Compound	Space group	System	Theory	Remark	Result	lab value
B2 ruthenium aluminide	-	shear strain of +4.5% between the [001] and [110] directions	optB88-vdW	without LO-TO splitting	maximum zone-center phonon frequency (no LO-TO splitting) 327 1/cm	-
Cd3SnSe4	#121	-	HSE06	-	calculated E_gap 1.59 eV	-
MgGeTe2	#166	-	TASK	-	hole eff. mass (directional harmonic avg.) 0.976 mₑ	-
SrN3Cl	#11	-	N12	-	heat of formation -0.80 eV/atom	-
NbNS	Immm	-	PET-MAD-S 1.6 (machine-learned potential)	-	min. optical phonon freq. at Γ (imag. as negative) 122.6 1/cm	-
cinnabar CdTe	P3121	-	PET-MAD-S 1.6 (machine-learned potential)	-	V/N 31.4 Å³/atom	CdTe (F-43m): volume = 34.01 Å³/atom (diffraction)
Ti3ZnAl3Si2	#189	-	PET-OMat-S (machine-learned potential)	-	bulk elastic modulus 119 GPa	-
Ba3Zr2PbO9	#164	(0001) in-plane biaxial strain of -2.25%, no out-of-plane cell relaxation	PBEsol	-	strain energy 17.42 meV/atom; average of the two in-plane principal stresses (tension taken as positive) -8.765 GPa	-
GaB3N3P	R3m	-	r²SCAN	-	hole eff. mass (directional harmonic avg.) 0.348 mₑ	-
SrInGaSe4	#23	-	r²SCAN+D4	-	calculated E_gap 2.39 eV	-
CdIn2GeAs4	I-42m	-	LDA	doubtful: it includes the strain energy of another functional's geometry	heat of formation -0.12 eV/atom	-
Ti2Sn	#194	-1.5% (0001) biaxial strain	r²SCAN	-	lattice parameter along the a axis 4.659 angstrom; lattice constant c 5.652 angstrom; density 6.704 g cm⁻³; average nearest-neighbor distance 2.735 angstrom; minimum distance from Ti to its nearest neighbors 2.690 angstrom; longest Ti–X distance (X = first-shell neighbor) 3.038 angstrom	unstrained Ti2Sn (hP6, P63/mmc): a = 4.65 Å